Calculated properties

GaSb, sheet, on the lattice of AlSb / LDA (VWN) (remark: doubtful) / electronic DOS in a window of about ±0.2 eV centered on the Fermi energy: 0.426 states/eV per atom
tetragonal RhCuAl$_4$ in I422, uniaxially strained by -1% along [001] / DFT-PBE (remark: doubtful: the k-mesh, or the interpolation on it, may be too coarse) / electronic DOS in a window of about ±0.2 eV centered on the Fermi energy: 0.364 states/eV per atom
NiAs-type CrTe in P63/mmc, +2.4% biaxial strain in the (11-20) plane / DFT (r2SCAN) / electronic DOS in a window of about ±0.2 eV centered on the Fermi energy: 0.364 states/eV per atom / near-E$_F$ spin polarization: 100 % / largest local spin magnetic moment μ$_{spin}$: 3.951 μB / elastic strain energy: 6.533 meV/atom / average in-plane normal stress (+ tensile, − compressive): 1.831 GPa [observed: unstrained CrTe (NiAs type, P63/mmc): ordered moment 2.45 μB (for Cr)]
orthorhombic Ti$_3$NiSi$_4$ in Pmm2, P = 4 GPa / DFT (LDA) / electronic DOS in a window of about ±0.2 eV centered on the Fermi energy: 0.567 states/eV per atom
Fe3CoPdNi in Cm, -1.2% uniaxial strain along [001] / DFT-PBEsol / electronic DOS in a window of about ±0.2 eV centered on the Fermi energy: 0.822 states/eV per atom / near-E$_F$ spin polarization: -55.14 % / largest local spin magnetic moment μ$_{spin}$: 2.684 μB / elastic strain energy: 1.164 meV/atom / applied uniaxial stress (σ > 0 for tension): -2.949 GPa
orthorhombic TiNbSi$_4$ in Amm2 / DFT (r2SCAN) / electronic DOS in a window of about ±0.2 eV centered on the Fermi energy: 0.396 states/eV per atom
trigonal HfV$_2$C$_2$Si in P3m1 / LDA+SOC / electronic DOS in a window of about ±0.2 eV centered on the Fermi energy: 0.632 states/eV per atom
orthorhombic CuCl$_2$ in Pnnm / DFT (LDA) / electronic DOS in a window of about ±0.2 eV centered on the Fermi energy: 0.896 states/eV per atom / near-E$_F$ spin polarization: -1.58 % / largest local spin magnetic moment μ$_{spin}$: 0.237 μB [observed: CuCl2 (C2/m): ordered moment 0.5 μB (for Cu, at 2 K, by neutron diffraction, on a powder)]
monoclinic Zr$_2$TaMoC$_4$ in C2/m, biaxially strained by +3% in the (100) plane / DFT-PBE / electronic DOS in a window of about ±0.2 eV centered on the Fermi energy: 0.401 states/eV per atom / elastic strain energy: 33.71 meV/atom / average in-plane normal stress (+ tensile, − compressive): 14.62 GPa
orthorhombic InCuNiSn in Pmn2$_1$ / DFT-PBE / electronic DOS in a window of about ±0.2 eV centered on the Fermi energy: 0.391 states/eV per atom
trigonal ordered In$_{0.75}$Ga$_{0.25}$Sb in P3m1 / SCAN (remark: doubtful) / electronic DOS in a window of about ±0.2 eV centered on the Fermi energy: 0.026 states/eV per atom
PbGe7 in I-42m / GFN1-xTB (tight binding) / electronic DOS in a window of about ±0.2 eV centered on the Fermi energy: 0.038 states/eV per atom / G$_H$: 28.95 GPa / VRH-averaged elastic modulus E: 75.63 GPa / elastic constant C$_{11}$: 95.57 GPa / elastic constant C$_{12}$: 49.67 GPa / elastic constant C$_{13}$: 50.30 GPa
cubic Zn$_2$AgAl in F$\bar{4}$3m / AM05 / electronic DOS in a window of about ±0.2 eV centered on the Fermi energy: 0.388 states/eV per atom / average Fermi velocity: 12.27 10⁵ m/s
orthorhombic TeCrO6 in Amm2, no. 38 / rev-vdW-DF2 (remark: doubtful) / electronic DOS in a window of about ±0.2 eV centered on the Fermi energy: 0.163 states/eV per atom
cubic PbGe in F$\bar{4}$3m / DFT-PBE / electronic DOS in a window of about ±0.2 eV centered on the Fermi energy: 0.195 states/eV per atom / average Fermi velocity: 7.951 10⁵ m/s
PtCoO$_2$ delafossite, under uniaxial strain of +3% in the [0001] direction, other dimensions fixed / DFT-PBEsol (remark: doubtful) / electronic DOS in a window of about ±0.2 eV centered on the Fermi energy: 0.212 states/eV per atom
orthorhombic CoPtGeSi in Pmn2$_1$ / DFT (r2SCAN) / electronic DOS in a window of about ±0.2 eV centered on the Fermi energy: 0.184 states/eV per atom
Al4AsSb3 in Cmmm / DFT (r2SCAN) / electronic DOS in a window of about ±0.2 eV centered on the Fermi energy: 0.426 states/eV per atom
rhombohedral GaBNSb in R3m / r2SCAN+rVV10 / electronic DOS in a window of about ±0.2 eV centered on the Fermi energy: 0.200 states/eV per atom
tetragonal MgReSbBi in I4/mmm / LAK / electronic DOS in a window of about ±0.2 eV centered on the Fermi energy: 0.661 states/eV per atom
orthorhombic ZrPtSi$_4$ in Amm2, P = 6 GPa / DFT (r2SCAN) / electronic DOS in a window of about ±0.2 eV centered on the Fermi energy: 0.417 states/eV per atom
cubic CdAg$_2$Sn in Fm$\bar{3}$m / DFT (LDA) / electronic DOS in a window of about ±0.2 eV centered on the Fermi energy: 0.315 states/eV per atom / average Fermi velocity: 10.97 10⁵ m/s
tetragonal Zr$_2$N in P4$_2$/mnm / DFT-PBEsol / electronic DOS in a window of about ±0.2 eV centered on the Fermi energy: 0.522 states/eV per atom
Ti2Ag in I4/mmm, +2% biaxial strain in the (001) plane, other dimensions held / rev-vdW-DF2 / electronic DOS in a window of about ±0.2 eV centered on the Fermi energy: 0.707 states/eV per atom / average Fermi velocity: 3.334 10⁵ m/s